DFT results

PdNiSi2 in P21/m was studied in SevenNet-l3i5 (machine-learned potential), where its average volume per atom equals 13.7 Å^3/atom.

An aluminum substitutional on tin (AlSn) in a sheet of ZnSnBr6 (on 1 of 4 sublattice sites) was studied in PBE+D3(BJ), where its electron work function equals 6.98 eV.

In experiments on bulk Bi2Se2Te (alloy, R-3m), the band gap is 0.25 eV (ARPES at 10-80 K). A freestanding sheet of skippenite (Bi2Se2Te) (number of layers: 2) was studied in PBEsol+D3, where its theoretical Eg (direct) equals 0.648 eV.

W3Ge2Si4 in C2/m, monoclinic was studied in DFT-LDA, where its lowest optical phonon frequency at Γ (imaginary shown as negative) equals 122.3 cm⁻¹.

Within DFT (PBE), BaSrTiPbO6 in Pmm2, orthorhombic is found to have a formation energy per atom of -2.39 eV atom⁻¹.

CsRbPt3S4 in Fmm2, orthorhombic was studied in HSE06@PBE, where its theoretical band gap equals 2.58 eV.

Within PET-MAD-S 1.6 (machine-learned potential), AuCuSn8 in C222, orthorhombic (remark: without LO-TO splitting) is found to have an ω_max(Γ) of 152 cm⁻¹.

As measured, the (110) surface of Rh (Fm-3m) has a work function of 4.8 eV ((110) face). Within r2SCAN meta-GGA, a (110) slab of face-centered cubic metallic rhodium (8.0 Å thick) is found to have an electron work function of 4.40 eV.

A neutral missing bismuth atom (VBi) (4-fold site) in a sheet of Bi2OSe2 (20 atoms/cell) was studied in DFT (PBE) (remark: doubtful: the moment doesn't fit the electron count, so bands are partly filled on this k-mesh), where its net magnetic moment of the simulation cell (spin only) equals 0.752 μ_B and its maximum local spin moment equals 0.192 μ_B.

When ZnS (phase not stated) is measured, the electron affinity is 3.9 eV (300 K). Within PBEsol+D3(BJ), a (11-20) slab of wurtzite zinc(II) sulfide (5.7 Å thick) is found to have an E_vac − E_CBM of 3.44 eV.

Within DFT (PBEsol), A15 Ti3Ir is found to have a mean density of states in a window of roughly ±0.4 eV centred on EF of 1.272 states/eV per atom.

Within r2SCAN meta-GGA, a (001) slab of galena (lead sulphide) in Fm-3m, cubic (11.8 Å thick) is found to have an average nearest-neighbour interatomic distance of 2.705 Å, a film thickness (nucleus to nucleus) of 8.974 Å and a shortest interatomic contact of 2.701 Å.

A sheet of SnPtSSe3 in C2/m (2 layers) was studied in rev-vdW-DF2, where its theoretical band gap equals 0.45 eV.

A freestanding sheet of PbTiCl3I3 in P3, trigonal (number of layers: 2) was studied in DFT-LDA, where its cleavage energy equals 0.15 J/m2.

trigonal LaSc3B4O12 was studied in DFT (PBEsol), where its theoretical width of the largest electronic gap close to EF equals 4.410 eV and its theoretical electronic gap between occupied and empty levels equals 4.410 eV.

Within DFT (PBE), a (11-20) slab of hexagonal yttrium(III) oxide in P-3m1, trigonal (7.3 Å thick) is found to have an average nearest-neighbour interatomic distance of 2.169 Å, a film thickness (nucleus to nucleus) of 5.755 Å and a shortest interatomic contact of 2.103 Å.